PBE0@PBE run on (110)-oriented zinc-blende cadmium telluride surface, 14.0-Å-thick slab finished: calculated energy gap = 2.47 eV; vs experimental value: bulk CdTe (β, F-43m): band gap 1.44 eV (300 K)
LAK run on RuIr2Si6 (P-3m1) finished: DOS within ~0.4 eV of EF = 0.410 states/eV per atom
GGA-PBE run on (010)-oriented chromium tantalate surface (Cmmm), 6.6-Å-thick slab finished: electron affinity χ = 4.36 eV
r²SCAN run on (100)-oriented Pb5S4Se surface (C2/m), 18.5-Å-thick slab finished: electron affinity χ = 3.79 eV
GGA-PBEsol run on RuNiSi2 (P21), (001) surface, 9.1 Å film finished: WF = 4.45 eV
SevenNet-0 (machine-learned potential) run on Ga2BAsSb2 (Imm2), (100) surface, 7.9 Å film finished: surface formation energy = 0.30 J/m²
SCAN run on NaAlGe (P4/nmm) finished: calculated energy gap = 0.00 eV
r²SCAN run on BeZn2S3 (P3m1) finished: calculated largest gap near EF = 3.404 eV, calculated energy gap between occupied and unoccupied states = 3.404 eV
SevenNet-0 (machine-learned potential) run on NbMo (Cmmm), (010) surface, 6.9 Å film finished: surface formation energy = 2.58 J/m²
PBE+D3(BJ) run on β-indium monoselenide, 2D slab, layer number N = 1 finished: electron affinity χ = 4.41 eV; vs experimental value: InSe (layered, R3m): electron affinity 4.45 eV (few layers)
r²SCAN run on (010)-oriented α-gallium surface, 7.8-Å-thick slab finished: WF = 4.44 eV; vs experimental value: Ga (Cmce): work function 4.2 eV
MEAM (force field) run on Fe2CoMn (P4/mmm), (110) surface, 3.9 Å film finished: surface formation energy = 1.97 J/m²
r²SCAN run on Cd4Te3Se (P-43m) finished: Γ-point frequency of the computational cell's topmost phonon branch = 161.4 cm^-1, enthalpy of mixing ΔH_mix from the F-43m end members CdTe and CdSe = 10.86 meV per atom
GGA-PBEsol run on Al5InP2As3Sb (Cm) finished: average volume per atom = 23.8 Å3/atom
GGA-PBEsol run on CoSO (P3m1) (remark: doubtful) finished: DOS within ~0.4 eV of EF = 0.897 states/eV per atom
GGA-PBEsol run on vanadium aluminum carbide MAX phase finished: length of lattice vector a = 2.881 Å, unit-cell parameter c = 13.03 Å, crystallographic density Dx = 4.996 g/cm3, nearest-neighbor distance averaged over all atoms = 2.178 Å, shortest nearest-neighbor distance = 1.999 Å; vs experimental value: a = 2.91, c = 13.19 Å (MAX phase), density 4.87 g/cm³ (theoretical density from lattice parameters)